When GeSiN2O [Cm] is calculated with AM05, the calculated band gap is 3.84 eV.

When Sc3AlC [Pm-3m] (on the lattice of Ti3AlC) is calculated with revPBE (remark: without LO-TO splitting), the highest optical phonon frequency at Γ is 597 cm⁻¹.

We ran TPSS on orthorhombic PbTiSrBaO6 [Pmm2] (+1.6% biaxial strain in the (001) plane) (remark: doubtful) and found that its hole effective mass (harmonic mean over directions) is 1.190 m_0.

When rhombohedral FeNi [R-3m] (+1.5% biaxial strain in the (0001) plane) is calculated with DFT-PBE (remark: doubtful), the E(ε) − E(0) is 5.246 meV/atom.

When rhombohedral AgMo [R-3m] is calculated with DFT-PBEsol, the average DOS within approximately ±0.2 eV of the Fermi level is 0.741 states/eV per atom and the mean Fermi speed is 6.028 10⁵ m/s.

When rhombohedral GaB3N2As2 [R3m] is calculated with DFT-PBE, the average DOS within approximately ±0.2 eV of the Fermi level is 0.040 states/eV per atom.

We ran GFN1-xTB (tight binding) on Ge5Si3 [P3m1] and found that its mean atomic volume is 23.3 Å³/atom.

We ran GW (G0W0@PBE) on tetragonal BeLiAs [P4/nmm] (-1% uniaxial strain along [100]) and found that its calculated smallest direct gap is 1.931 eV.

When monoclinic ordered Zr0.125Ti0.875N [C2/m] (-1% biaxial strain in the (001) plane) is calculated with vdW-DF-C09, the calculated band gap is 0.00 eV.

When monoclinic Ge3C [C2/m] (-2% biaxial strain in the (010) plane) is calculated with DFT (r2SCAN), the maximum first-shell Ge–neighbour separation r_max is 2.101 Å and the (010) out-of-plane strain is 0.975 %.

When rutile manganese difluoride [P42/mnm] is calculated with AM05 (remark: not the ground state), the largest on-site spin moment is 4.666 μ_B. In experiments on it, the ordered moment is 5 μB (rutile, for Mn).

When cubic ZnTi3 [Pm-3m] is calculated with TPSS, the mean atomic volume is 15.6 Å³/atom.

We ran DFT-PBEsol on hexagonal Zn5Ce [P6/mmm] (+2.4% biaxial strain in the (11-20) plane) and found that its mean atomic volume is 17.2 Å³/atom. Experiment gives unstrained Zn5Ce (P6/mmm) a volume of 18.21 Å³/atom (diffraction).

When wurtzite magnesium selenide (+5.4% shear strain between [0001] and [11-20]) is calculated with WC, the calculated smallest direct gap is 2.410 eV. When unstrained MgSe (zincblende, F-43m) is measured, the band gap is 4.0 eV.

When C15 Cu2Mg is calculated with DFT-PBEsol, the average DOS within approximately ±0.2 eV of the Fermi level is 0.408 states/eV per atom and the temperature of fusion (T_fus) is 1161 K. Experimentally, it has a melting point of 820 °C (C15).

When Pd6GeSi2 [P-6] (-1.5% biaxial strain in the (0001) plane) is calculated with DFT-PBE, the mean atomic volume is 14.7 Å³/atom.